First-principles data

compound & symmetry & system & method & remark & result & lab value \\
\hline
HfN₂STi & I4mm & ε_biax = +1% in the (001) plane & GGA-PBEsol & - & lowest zone-center optical phonon frequency (negative if imaginary) 66.04 cm⁻¹ & - \\
MnO & F-43m & - & MS1 & - & computed E_gap 0.00 eV & MnO (manganosite, Fm-3m): band gap 3.6 eV \\
CInSc₂ & R3̄m & - & WC & - & E_form -0.65 eV per atom & - \\
Al₃As₂In₃Sb₄ & P3m1 & - & r²SCANh & - & mean atomic volume 29.7 Å^3/atom & - \\
CY₂Zn & P6₃/mmc & - & PET-OMat-S (machine-learned potential) & - & VRH shear modulus G 18.60 GPa; Hill Young's modulus E_H 50.11 GPa; elastic stiffness coefficient c11 112.9 GPa; elastic stiffness coefficient c12 42.41 GPa; elastic stiffness coefficient c13 41.31 GPa; elastic stiffness coefficient c33 53.16 GPa & - \\
AtBa₂O₆Rb & R3̄ & - & r²SCAN & - & total (electronic + ionic) dielectric constant 12.3 & - \\
CoMgMn₃O₈ & P6₃mc & - & PBEsol+SOC & not the ground state; doubtful: the gap is so narrow that the bands may be inverted & direction-averaged hole mass m_h (harmonic mean) 5.632 m_e & - \\
ZnGeO3 & R-3 & on the lattice of ZnSnO3 & r²SCAN & - & lowest zone-center optical phonon frequency (negative if imaginary) 56.04 cm⁻¹; mean electronic dielectric constant ε_∞ 4.513; mean long-wavelength refractive index 2.124 & - \\
Cl₄K₂RbTl & P2/m & - & GGA-PBEsol & - & Θ_D (elastic) 172.8 K & - \\
LiRu₂Si & Fm3̄m & - & GGA-PBEsol & - & calculated density 8.306 g/cm^3; average nearest-neighbor distance 2.488 Å; unit cell dimension a 5.745 Å; mean Ru-site bond distance (CN = 8) 2.488 Å & - \\
Cd₆MgS₇ & R3m & - & GGA-PBEsol & - & lowest zone-center optical phonon frequency (negative if imaginary) 22.84 cm⁻¹ & - \\
MgNa₂Te₄Zr & P2/m & - & GGA-PBEsol & - & mean atomic volume 28.2 Å^3/atom & - \\
TaGaSeCl4 & C2 & -3% uniaxial strain along [100] & r²SCAN+rVV10 & - & unit cell dimension a 10.65 Å; cell length b 5.706 Å; cell parameter along the c axis 6.515 Å; calculated density 4.306 g/cm^3; average nearest-neighbor distance 2.413 Å; shortest Cl–neighbor distance in the first coordination shell 2.353 Å & - \\
PdPt₃Si₂ & Cm & - & HSE & - & computed E_gap 0.00 eV & - \\
LiNi & R3̄m & same cell size and shape as MgNi & GGA-PBEsol & doubtful: the average over energy may be far from the value at the Fermi level itself, and can even change the other way & mean density of states in a window of roughly ±0.2 eV centred on E_F 1.109 states/eV per atom & - \\
AsB₃PSb & Imm2 & at 9 gigapascals & r²SCAN & - & longest P bond length in the first coordination shell 1.988 Å; (V − V_0)/V_0 -5.759 % & - \\
Au₄InSrZn & I4̄m2 & - & HSE & - & computed E_gap 0.00 eV & - \\
ordered Ta₅Mo₀.₅W₀.₅ & C2/m & ε_biax = +1.5% in the (001) plane, all other strains zero & EAM (force field) & without LO-TO splitting & highest Γ-point phonon frequency 192 cm⁻¹ & - \\
Ga4As2BiP & I-4 & +0.8% biaxial strain in the (110) plane & r²SCAN & - & lattice strain perpendicular to the (110) planes -0.402 % & - \\
AlGaSrTe₄ & P4/nbm & same cell size and shape as BaGaAlTe₄ & GGA-PBEsol & - & lowest zone-center optical phonon frequency (negative if imaginary) 40.13 cm⁻¹ & - \\
MgS₃Zn₂ & R3m & - & HSE & - & computed minimum direct band gap 3.677 eV & - \\
open-framework Si (Si24) & - & ε_biax = +1% in the (010) plane & DD-r²SCANH & - & computed minimum direct band gap 1.163 eV & unstrained Si (Cmcm): smallest direct gap 1.51 eV (single crystal, optical absorption) \\
Co₃CuMo₂ & P6̄m2 & - & MACE-MPA-0 (machine-learned potential) & - & elastic stiffness coefficient c44 53.89 GPa; ν (Hill average) 0.391; isotropic aggregate V_P 5.237 km s⁻¹; transverse wave speed c_T in a polycrystalline solid 2.220 km s⁻¹; Θ_D (elastic) 320.1 K & - \\
RaTe₂ & C2/c & - & LAK & - & conduction-band effective mass 0.17 m_e & - \\
Cd5SSeTe3 & R3m & +1.6% uniaxial strain along [0001], other dimensions held & r²SCAN & - & lowest zone-center optical phonon frequency (negative if imaginary) 21.79 cm⁻¹ & - \\
Ge₂Pb₃Sn & P3m1 & - & r²SCAN & - & calculated density 7.197 g/cm^3; average nearest-neighbor distance 2.746 Å; unit cell dimension a 4.340 Å; cell parameter along the c axis 25.05 Å; mean Pb-site bond distance (CN = 4) 3.009 Å & - \\
Ca4Ir3RhAg2 & Cm & - & r²SCAN & - & calculated density 8.232 g/cm^3; average nearest-neighbor distance 2.714 Å; unit cell dimension a 6.957 Å; cell length b 8.828 Å; cell parameter along the c axis 6.955 Å; ∠(a, c) of the conventional cell 94.35 deg & - \\
Cl₄MgNa₂ & Cmmm & - & DFT-LDA & - & E_form -2.25 eV per atom & - \\
ordered ZnS₀.₅Se₀.₅ & C2 & - & AFQMC & - & atomisation energy per atom 3.026 eV per atom & - \\
Fe₅Sn & P3̄m1 & - & SOGGA11 & - & magnetic moment per atom 1.94 μ_B/atom & - \\
Bi₃Br₂ISr₆ & C2/m & ε_biax = +1.5% in the (001) plane & r²SCAN & - & mean atomic volume 39.8 Å^3/atom & - \\
Pt₅W & P6̄2m & +3% strain along [11̄00], no Poisson relaxation & SevenNet-0 (machine-learned potential) & - & E_strain 13.57 meV/atom; uniaxial stress (+ tensile, − compressive) 8.550 GPa & - \\